First-principles data

With DFT-HSE06, we obtain for a (010) film of Sn2Pb3Se5 (~9 Å thick ({100} of the parent cubic lattice), outermost Sn replaced by Zn) a calculated bandgap energy of 0.73 eV.
Calculations on a (0001)-oriented Mo2Ta5 surface (space group R-3m, no. 166) (19.5 Å thick film) with HISS yield a calculated bandgap energy of 0.00 eV.
Calculations on MnGeSe4 (space group P2/m, no. 10) with rVV10 yield a calculated bandgap energy of 0.00 eV.
With DFT-HSE06, we obtain for a (110)-oriented Ti2Zr3N5 surface (space group I4/mmm, no. 139) (8.9 Å thick film) a calculated bandgap energy of 0.00 eV.
With DFT-HSE06, we obtain for a (110)-oriented Cu2PdTi2 surface (space group P4/nmm, no. 129) (9.0 Å thick film) a calculated bandgap energy of 0.00 eV.
With HISS, we obtain for a (100)-oriented NiCs2Br5 surface (space group I4mm, no. 107) (7.5 Å thick film) a calculated bandgap energy of 1.34 eV.
With HISS, we obtain for Rh4Mo (space group I4/mmm, no. 139) a calculated bandgap energy of 0.00 eV.
With optB88-vdW, we obtain for IrCaO3 (space group R-3, no. 148) a calculated bandgap energy of 0.00 eV. In experiments on IrCaO3 (post-perovskite, Cmcm), the band gap is 0.34 eV (resistivity).
With DFT-r2SCAN, we obtain for a (001)-oriented NiWSi surface (space group Pnma, no. 62) (10.4 Å thick film) a calculated bandgap energy of 0.00 eV.
With HSE12, we obtain for a (100)-oriented Zn2Rh2Y surface (space group P4/mbm, no. 127) (10.8 Å thick film) a calculated bandgap energy of 0.00 eV.
Calculations on a (101)-oriented Sn2PdMg2 surface (space group I41/amd, no. 141) (9.1 Å thick film) with sX-LDA yield a calculated bandgap energy of 0.00 eV.
With DFT-HSE06, we obtain for MnIr2Te6 (space group C2/m, no. 12) a calculated bandgap energy of 0.00 eV.
With DFT-HSE06, we obtain for a (0001)-oriented hcp Sn surface (space group P63/mmc, no. 194) (5.3 Å thick film) a calculated bandgap energy of 0.00 eV. In the lab, bulk Sn (α (gray tin), Fd-3m) shows a band gap of 0.0 eV (zero-gap).
With HISS, we obtain for a (001) film of Nb2Cu (about 9 Å thick, with Cr for the outermost Nb) a calculated bandgap energy of 0.00 eV.
With DFT-HSE06, we obtain for the (110) surface of ScHfIrPd (space group F-43m) (4.6 Å film) a calculated bandgap energy of 0.00 eV.
Calculations on a (001)-oriented CoPSe surface (space group P213, no. 198) (5.5 Å thick film) with DFT-HSE06 yield a calculated bandgap energy of 0.59 eV.
With HSE12s, we obtain for a (110)-oriented PtRh8 surface (space group I4/mmm, no. 139) (11.4 Å thick film) a calculated bandgap energy of 0.00 eV.
Calculations on Ag3NaTe4O14 (space group C2/m, no. 12) with DFT-HSE06 yield a calculated bandgap energy of 0.70 eV.
With DFT-HSE06, we obtain for a (100)-oriented TiGeO4 surface (space group I-4m2, no. 119) (9.3 Å thick film) a calculated bandgap energy of 4.17 eV.
Calculations on the (001) surface of CaLa2Zn (space group Immm) (12.3 Å film) with DFT-HSE06 yield a calculated bandgap energy of 0.00 eV.
With DFT-PBEsol, we obtain for a (100)-oriented CoNb2Si2 surface (space group C2/m, no. 12) (8.4 Å thick film) a calculated bandgap energy of 0.00 eV.
With r²SCAN+SOC, we obtain for the (110) surface of IrGeP (space group Pmn21) (10.1 Å film) a calculated bandgap energy of 0.00 eV.
Calculations on TaRh2 (space group C2/m) with DFT-PBEsol yield a calculated bandgap energy of 0.00 eV.
With DFT (LDA), we obtain for Mn6Nb4SiGe (space group P-3m1, no. 164) a calculated bandgap energy of 0.00 eV.
With HISS, we obtain for a (010)-oriented Cd2OS surface (space group Cm, no. 8) (5.8 Å thick film) a calculated bandgap energy of 2.84 eV.
Calculations on the (100) surface of In4GaP4As (space group I-4m2) (8.2 Å film) with HISS+SOC yield a calculated bandgap energy of 1.95 eV.
With DFT-PBEsol, we obtain for a (100)-oriented GaRhSr surface (space group P4/nmm, no. 129) (4.4 Å thick film) a calculated bandgap energy of 0.00 eV.
Calculations on a (110)-oriented AlCuIrHf surface (space group F-43m, no. 216) (11.0 Å thick film) with DFT-HSE06 yield a calculated bandgap energy of 0.00 eV.
Calculations on BaSrW2O8 (space group I-4m2) with DFT-PBEsol yield a calculated bandgap energy of 4.54 eV.
With DD-r²SCANH, we obtain for CdBaPCl (space group R3m, no. 160) a calculated bandgap energy of 2.33 eV.
Calculations on a (010)-oriented ThCsS2F surface (space group P21/m, no. 11) (4.2 Å thick film) with v2-sregTM yield a calculated bandgap energy of 2.76 eV.
Calculations on the (010) surface of ZrPdGe (space group P21/m) (3.9 Å film) with DFT-HSE06 yield a calculated bandgap energy of 0.41 eV.